{"formula": "(11-20)-oriented GaCaLiAs2 surface", "sg": "P3m1", "case": "8.3 Å thin film", "xc": "DFT-LDA", "CBM depth below vacuum [eV]": 3.75}
{"formula": "Al2NP", "sg": "R3m", "case": "Te substituting for P, 1 in 7", "xc": "GGA-PBE", "substitution energy E_sub [eV]": 1.98}
{"formula": "Si3P4", "sg": "I-43d", "case": "neutral P vacancy, 28-atom cell, Si-rich", "xc": "revTPSS", "remark": "doubtful: it includes the strain energy of another functional's geometry", "E_form [eV]": 2.19}
{"formula": "(0001)-oriented Au3La surface", "sg": "P63/mmc", "case": "7.1 Å thin film", "xc": "vdW-DF-cx", "work function φ [eV]": 3.47}
{"formula": "InS (indium monosulfide)", "sg": "R3m", "case": "atomically thin sheet, number of layers: 4", "xc": "revPBE+D3(BJ)", "calculated lowest direct bandgap [eV]": 1.095, "measured": "bulk InS (Pnnm): smallest direct gap = 2.44 eV (single crystal, 300 K, optical measurements)"}
{"formula": "Ca2OsH6", "sg": "Fm-3m", "xc": "PET-MAD-S 1.6 (machine-learned potential)", "formation energy from the elements [eV per atom]": -0.68}
{"formula": "CaAsTe3", "sg": "R-3", "case": "atomically thin sheet, number of layers: 3", "xc": "HSE06@PBE", "CBM depth below vacuum [eV]": 4.63}
{"formula": "(110)-oriented rutile-type silicon dioxide surface", "case": "6.0 Å thin film", "xc": "HSE06@PBE", "calculated lowest direct bandgap [eV]": 6.041, "measured": "bulk SiO2 (P42/mnm): optical gap = 8.75 eV (single crystal, 290 K, optical absorption threshold)"}
{"formula": "SnSi2CGe2", "sg": "P3m1", "case": "neutral V_Sn defect, periodic cell with 24 atoms", "xc": "r²SCAN", "remark": "doubtful", "total magnetic moment per cell [μB]": 0.251, "highest spin moment of any atom [μB]": 0.066}
{"formula": "(10-10)-oriented alpha-nickel monosulfide surface", "case": "6.0 Å thin film", "xc": "GGA-PBE", "⟨d_NN⟩ [Å]": 2.313, "height difference between the highest and lowest nuclei in the film [Å]": 4.766, "shortest interatomic contact [Å]": 2.296}
{"formula": "SnGeSe4", "sg": "C2/m", "case": "sheet, 1 layer", "xc": "PBE+D3(BJ)", "VBM depth below vacuum [eV]": 5.72}
{"formula": "(111)-oriented L12 Zn3Ti surface", "case": "17.8 Å thin film", "xc": "SevenNet-l3i5 (machine-learned potential)", "surface energy γ [J/m^2]": 1.18}